formula	space group	system	functional	volume [Å³/atom]	experiment
InAlO3	R3m	-2% biaxial strain in the (11-20) plane	MACE-MPA-0 (machine-learned potential)	11.0	-
LaPbAlTiO6	P42/mmc	-3% biaxial strain in the (001) plane	GGA-PBEsol	11.0	-
wurtzite InN	P63mc	-	AM05	15.9	volume 15.39 Å³/atom (diffraction)
ordered RuGe$_{0.5}$Si$_{0.5}$	Fm-3m	-	SevenNet-l3i5 (machine-learned potential)	13.3	-